{"compound": "GaAlNP", "space_group": "Pmm2, No. 25", "system": "(001) biaxial strain, ε∥ = +2%, ε⊥ = 0", "method": "LDA", "strain energy [meV per atom]": 9.975, "average in-plane stress (tensile positive) [GPa]": 5.178}
{"compound": "ilmenite-type SnMnO3", "system": "P = 5 GPa", "method": "PET-OMat-S (machine-learned potential)", "volume per atom [Å3/atom]": 12.2, "observed": "SnMnO3 (R-3) at ambient pressure: volume 12.02 Å³/atom (diffraction)"}
{"compound": "omega-Zr", "space_group": "P6/mmm, No. 191", "method": "EAM (force field)", "volume per atom [Å3/atom]": 23.4, "observed": "Zr (Im-3m): volume 23.72 Å³/atom (diffraction)"}
{"compound": "GaAl6P7", "space_group": "R3m", "system": "+1% uniaxial strain along [1-100]", "method": "PBEsol", "volume per atom [Å3/atom]": 20.5}